First-principles data

Task: estimate the LDA result for YCo6Ge6 [P6/mmm, hexagonal].
Answer: formation energy -0.44 eV per atom

Task: estimate the GGA-PBEsol result for Ge2Si [P3m1, trigonal] ((0001) biaxial strain, ε = +1.5%).
Answer: calculated smallest direct gap 0.357 eV

Task: estimate the revPBE+D3 result for MgBr2 [R-3m, rhombohedral] (at the lattice parameters of MgCl2).
Answer: shear modulus (Hill average) 28.55 GPa, Young's modulus (Hill average) 74.33 GPa, elastic constant C11 109.7 GPa, elastic constant C12 44.10 GPa and elastic constant C13 39.59 GPa

Q: What does r²SCAN give for AgCrSeTe [R3m, rhombohedral] ((0001) biaxial strain, ε = +3%)?
A: The density of states within about 0.2 eV of the Fermi level is 0.470 states/eV per atom, the mean Fermi velocity is 3.532 10⁵ m/s, the spin polarisation near the Fermi level is 98.60 % and the largest spin moment on one atom is 3.447 μB.

Task: estimate the B3LYP result for La2YLuO6 [P3m1, trigonal] (-2.25% (0001) biaxial strain, out-of-plane dimension fixed).
Answer: calculated smallest direct gap 6.284 eV

Task: estimate the TPSS result for Si2P2O [Cmc21, orthorhombic] ((001) biaxial strain, ε = -1%).
Answer: mean electron effective mass 0.45 electron masses

Task: estimate the GGA-PBE result for ordered KCdP0.5Sb0.5 [P3m1, trigonal] (remark: without LO-TO splitting).
Answer: highest zone-center phonon frequency 181 cm⁻¹

Q: What does GGA-PBE give for ordered LiCl0.2Br0.8 [I4/mmm, tetragonal] (remark: doubtful)?
A: The hole mass (harmonic mean over directions) is 1.326 m_e.

Task: estimate the SevenNet-l3i5+D3(BJ) (machine-learned potential) result for ordered Si0.5Ge0.5O2 [P1, triclinic] (62% unlike-species pairs, P1 ordering).
Answer: formation energy -2.21 eV per atom

In experiments on RuSb2 (Pnnm), the volume is 21.05 Å³/atom (diffraction).
Q: What does GGA-PBE give for marcasite-type RuSb2?
A: The volume is 22.4 Å³ per atom.

Q: What does WC give for MnFeCo4Ni2 [P3m1, trigonal] ((0001) biaxial strain, ε = +1%)?
A: The net magnetic moment is 1.09 μB per atom.

Measurements on Ni (Fm-3m) find a saturation moment per atom of 0.6 μB (bulk value).
Q: What does WC give for fcc Ni?
A: The net magnetic moment is 0.67 μB per atom.

Task: estimate the GGA-PBEsol result for defect stannite ZnIn2Se4 [I-42m].
Answer: energy relative to the Aem2 structure -8.460 meV/atom

Task: estimate the SevenNet-l3i5 (machine-learned potential) result for ordered Mg0.5Zn0.5Ga2O4 [F-43m, cubic] ((110) biaxial strain, ε = -1.2%).
Answer: volume 10.6 Å³ per atom

Task: estimate the r²SCAN result for PdCoOSe [R3m, rhombohedral] (+0.75% uniaxial deformation along [0001]).
Answer: density of states within about 0.2 eV of the Fermi level 0.475 states/eV per atom and mean Fermi velocity 2.728 10⁵ m/s

Q: What does PBE+D3(BJ) give for NbSSe [R3m, rhombohedral]?
A: The density of states within about 0.2 eV of the Fermi level is 0.885 states/eV per atom and the mean Fermi velocity is 2.319 10⁵ m/s.